First-principles data

MnVO(PO4) (P-1) / r²SCAN+U / bulk-to-shear modulus ratio 1.67 / longitudinal elastic wave velocity (vl) 6.43 km s⁻¹ / S-wave velocity VS 3.71 km s⁻¹ / mean sound velocity vm 4.12 km s⁻¹ / Debye temperature 543 K / minimum lattice thermal conductivity 1.5 W/(m K)
tetragonal Sc2MnRh5B2 (P4/mbm) / r2SCAN meta-GGA / V/N 13.3 A^3/atom; vs experimental value: volume = 13.43 Å³/atom (diffraction)
orthorhombic Ca6Pd5In (Immm) / r2SCAN meta-GGA / interband part of Im ε(ω) at a photon energy of 3 eV 4.3 / interband part of Im ε(ω) at a photon energy of 5 eV 4.5
La3Au8Ga3 (C2/m) / r2SCAN meta-GGA / G 30.1 GPa / E-modulus 81.8 GPa / transverse contraction ratio 0.36 / calculated density 12.3 g cm⁻³ / bulk modulus B 96.0 GPa / universal elastic anisotropy index 0.32
CaRuIrP2 (I-4m2) / r2SCAN meta-GGA / bare intraband plasma frequency ħω_p 3.90 eV / lowest of the three principal unscreened plasma energies 3.60 eV / lowest plasmon frequency 2.74 eV / width of the transparent window on the high-energy side of the plasmon 0.00 eV / solar absorptance of an opaque sample 50 % / VLT (10 nm film) 28 %
orthorhombic SnTe2Se (Cmcm) / r²SCAN+rVV10 / intensity reflection coefficient at 450 nm 57 % / intensity reflection coefficient at 550 nm 54 % / intensity reflection coefficient at 633 nm 50 % / intensity reflection coefficient at 650 nm 51 %
trigonal Sr3Fe2NbO9 (P-3m1) / r²SCAN+U / V/N 12.2 A^3/atom
tetragonal MnPt3 (I4/mmm) / r2SCAN meta-GGA / shortest Mn–Pt bond length 2.76 Å / shortest Pt–Pt distance 2.76 Å
trigonal Ce2PoO6 (P-3m1) / r2SCAN meta-GGA / E_above_hull 23 meV per atom / crystal binding energy relative to isolated atoms 5.84 eV per atom / calculated density 8.05 g cm⁻³ / DFT+SOC formation energy -2.741 eV per atom
orthorhombic Y6PtCu2 (Immm) / r2SCAN meta-GGA / V/N 24.8 A^3/atom
KNiFe2Cl8 (C2/m) / r²SCAN+U+rVV10 / magnetic moment per atom 0.58 μB/atom
trigonal CaMg2N2 (P-3m1) / r2SCAN meta-GGA / calculated bandgap 2.77 eV; vs experimental value: band gap = 3.25 eV (powder, optical reflectance)